| Compound | Symmetry | System | Functional | Remark | Result | measured |
|---|---|---|---|---|---|---|
| ω-zirconium | P6/mmm | (0001) surface plane, thickness t = 11.4 Å | PBE | doubtful: it includes the strain energy of another functional's geometry | specific surface energy 2.1 J/m² | Zr (α (hcp), P63/mmc): mean surface energy 1.9 J/m² |
| zincblende aluminum monophosphide | F-43m | (110) surface plane, thickness t = 9.7 Å | PBE+D3(BJ) | - | calculated E<sub>g</sub> 1.0 eV | bulk AlP (F-43m): band gap 2.45 eV (300 K, indirect) |
| ZrCl<sub>3</sub> (zirconium(III) chloride) | P6<sub>3</sub>/mcm | S-for-Cl substitution, 1 out of 18 | r²SCAN+D3(BJ) | - | energy of substitution 0.3 eV | - |
| GdYGe<sub>2</sub> | Amm2 | (010) surface plane, thickness t = 4.3 Å | PBEsol | - | E<sub>vac</sub> − E<sub>F</sub> 3.7 eV | - |
| InGa<sub>2</sub>AlO<sub>6</sub> | Cm | Co-for-Ga substitution (site 1 of 2), 1 out of 6 | PBEsol | - | cell spin magnetic moment 4 μB; largest local spin magnetic moment μ<sub>spin</sub> 2.605 μB | - |
| Al6SbPAs4 | Cm | - | PBE | - | lattice parameter a 7.063 Å; cell length b 12.26 Å; c-axis length 4.087 Å; theoretical density 3.532 g/cm³; nearest-neighbor distance averaged over all atoms 2.461 Å; mean bond length at the P site for 4-fold coordination 2.419 Å | - |
| Ag<sub>10</sub>SbPS<sub>8</sub> | Cm | - | PBEsol | doubtful | hole effective mass (harmonic mean over directions) 1.086 m_e | - |
| V | Im-3m | - | r²SCAN | - | volume 13 A^3/atom | volume 13.88 Å³/atom (diffraction) |